First-principles data

Calculations on Al2Ru3Si (Cmmm) ((100)-plane biaxial strain: +3%) with MACE-MPA-0 (machine-learned potential) yield a V/N of 13.8 Å³/atom.
With AM05, we obtain for bismuth sodium titanate (P4mm) (remark: doubtful: it relaxed to a cell whose proportions differ from the given one's by over 8%) a V/N of 12.1 Å³/atom.
With r²SCAN, we obtain for Cd3Hg2Se4Te (R3m) a V/N of 30.3 Å³/atom.
With PBEsol, we obtain for lead telluride (Pm-3m) (under 1.5 GPa pressure) a V/N of 29.0 Å³/atom. Experimentally, PbTe (Fm-3m) at ambient pressure has a volume of 33.90 Å³/atom (diffraction).
Calculations on Au2WS4 (I-42m) with rev-vdW-DF2 (remark: doubtful) yield a V/N of 23.4 Å³/atom.
With PET-OMAD-S (machine-learned potential), we obtain for ScYTe4 (C2/m) a V/N of 27.6 Å³/atom.
Calculations on WNi2Si3 (Pmc21) (-1.5% biaxial strain in the (100) plane) with PET-OMAD-S (machine-learned potential) yield a V/N of 12.5 Å³/atom.
Calculations on MgCaPH (R-3m) with HSE06 yield a V/N of 18.5 Å³/atom.
With HSE06, we obtain for Al4As3Sb (R3m) (uniaxial strain ∥ [0001]: +1%) a V/N of 24.5 Å³/atom.
With PET-MAD-S 1.6 (machine-learned potential), we obtain for SnNi2La2SiAs2 (P4mm) ((001)-plane biaxial strain: +0.5%) a V/N of 21.4 Å³/atom.
With r²SCAN, we obtain for Ba2LaCoO6 (Fm-3m) (+2% biaxial strain in the (001) plane) a V/N of 15.1 Å³/atom.
Calculations on C9H5N (P-1) (under 1.5 GPa pressure) with PET-MAD-S 1.6+D3(BJ) (machine-learned potential) yield a V/N of 9.8 Å³/atom. Experimentally, C9H5N (P-1) at ambient pressure has a volume of 11.28 Å³/atom (120 K, diffraction).
Calculations on CuLiRbP (P2_1/m) with PET-OMat-S (machine-learned potential) yield a V/N of 24.3 Å³/atom.
Calculations on V2NbTaGeSi (Pm) with r²SCAN yield a V/N of 14.9 Å³/atom.
With EAM (force field), we obtain for Ag3Au2 (Immm) a V/N of 16.8 Å³/atom.
With r²SCAN+rVV10, we obtain for C4H10N2O4 (P2_12_12_1) (under 4 GPa pressure) a V/N of 6.9 Å³/atom. Experimentally, C4H10N2O4 (P212121) at ambient pressure has a volume of 8.11 Å³/atom (diffraction).
Calculations on KLiCdO2 (C2/m) with r²SCAN yield a V/N of 15.3 Å³/atom.
With r²SCAN, we obtain for ThMn12-type Fe12La a V/N of 13.7 Å³/atom.
With r²SCAN, we obtain for Sr4As2ClBr (P-1) (P-1 configuration) a V/N of 32.3 Å³/atom.
Calculations on BaPbAu2As2 (P-3m1) (-0.8% biaxial strain in the (11-20) plane) with r²SCAN yield a V/N of 25.3 Å³/atom.
With r²SCAN+rVV10, we obtain for MoWCo4Ni2 (Cmmm) (-1.2% biaxial strain in the (010) plane) a V/N of 11.2 Å³/atom.
Calculations on TaNb2VSi4 (Pmmm) (under 12 GPa pressure) with PBEsol yield a V/N of 13.9 Å³/atom.
Calculations on YTi2N3 (I4/mmm) with PET-OMat-S (machine-learned potential) yield a V/N of 11.4 Å³/atom.
Calculations on C2N2Se (Cmce) with HSE06+D3(BJ) yield a V/N of 20.4 Å³/atom. Measurements on C2N2Se (Pbca) find a volume of 20.38 Å³/atom (diffraction).